According to r2SCAN, a 2D form of CaSn3O4 (in-plane strain: +1%, biaxial) (remark: doubtful) has an electron affinity of 3.10 eV.

According to PBE+D3(BJ), PVSe4 (P-6m2) has a volume of 19.9 Å³ per atom.

According to r2SCAN, CuAu-ordered InGaSb2 has a volume of 32.0 Å³ per atom.

At the PET-OMAD-S (machine-learned potential) level, Al3P2As (P3m1) (under biaxial strain of -1.2% in the (0001) plane) shows a volume of 20.9 Å³ per atom.

According to PBE, Ni3CuAl4 (R-3m) (under biaxial strain of +1% in the (0001) plane) has a DOS within ~0.2 eV of EF of 0.342 states/eV per atom.

At the HSE06@PBE level, CsAsBr4 (Cmmm) shows a computed direct gap Eg,dir of 2.701 eV.

In the lab, Ta2O5 (phase not stated) shows a band gap of 3.9 eV. At the PBE level, Ta2O5 (Pmmn) shows a computed bandgap energy of 2.40 eV.

According to PBE+D3(BJ), Bi4Se3Te3 (Cm) has a volume of 30.1 Å³ per atom.

At the LAK level, TaTiRu2 (P4/mmm) (+3% biaxial strain in the (100) plane) shows a DOS within ~0.2 eV of EF of 0.701 states/eV per atom.

According to r2SCAN, Ni2SiGe (Pmc21) has a DOS within ~0.2 eV of EF of 0.262 states/eV per atom.

At the MACE-MPA-0 (machine-learned potential) level, Ba2LaCu2TlO7 (Pmm2) (+0.5% uniaxial strain along [001]) shows an energy relative to the unstrained structure of 0.140 meV atom⁻¹ and a uniaxial stress (tension positive) of 0.594 GPa.

At the PBE level, In2GaP3 (I-4m2) shows a computed direct gap Eg,dir of 0.548 eV.

According to PBE, RhCo3 (Cmmm) (+0.8% biaxial strain in the (010) plane) has a DOS within ~0.2 eV of EF of 1.330 states/eV per atom, a spin polarisation near the Fermi level of -59.29 %, a largest on-site spin moment of 1.854 Bohr magnetons, an energy relative to the unstrained structure of 1.068 meV atom⁻¹ and a mean in-plane stress σ∥ (positive = tensile) of 1.924 GPa.

At the PBEsol level, Cu2Mn2AsSb (P4mm) (under uniaxial strain of +1.2% in the [001] direction) (remark: not the ground state) shows a DOS within ~0.2 eV of EF of 0.619 states/eV per atom, a spin polarisation near the Fermi level of -37.17 %, a largest on-site spin moment of 3.511 Bohr magnetons, an energy relative to the unstrained structure of 0.628 meV atom⁻¹ and a uniaxial stress (tension positive) of 0.937 GPa.

At the PBE level, PZT 50/50 (I4mm) shows a computed direct gap Eg,dir of 2.802 eV.

According to r2SCAN, CsRbHfF6 (P3m1) (remark: doubtful: it includes the strain energy of another functional's geometry) has a ΔEf of -3.70 eV atom⁻¹.

At the PBE level, VMoSe4 (P-6m2) (at 6 GPa) shows a DOS at EF of 0.263 states/eV per atom, a spin polarisation near the Fermi level of -45.39 % and a largest on-site spin moment of 0.990 Bohr magnetons.

According to PBE+D3(BJ), MgSn3O4 (Cm) has a computed bandgap energy of 1.18 eV.

Measurements on MgBr2 (P-3m1) find a band gap of 8.2 eV. At the RPBE level, MgBr2 (P42/mnm) shows a computed bandgap energy of 3.16 eV.

When WMoSe4 (alloy, P63/mmc) is measured, the smallest direct gap is 1.6 eV (80 K, reflectance). According to GLLB-SC, WMoSe4 (P-6m2) has a computed direct gap Eg,dir of 1.645 eV.

As measured, KNbO3 (Amm2) has a volume of 12.94 Å³/atom (diffraction). At the MACE-MPA-0 (machine-learned potential) level, KNbO3 (Amm2) (started as Amm2) shows a volume of 13.7 Å³ per atom.

At the PET-OMat-S (machine-learned potential) level, a 2D form of HfTaSe4 (remark: without LO-TO splitting) shows a maximum zone-center phonon frequency (no LO-TO splitting) of 237 1/cm.

According to RPBE+D3, lithium iodide (P63/mmc) has an electron effective mass m* of 0.30 mₑ.

At the PW91 level, Fe3Co2Ni (P4/mmm) shows a computed bandgap energy of 0.00 eV.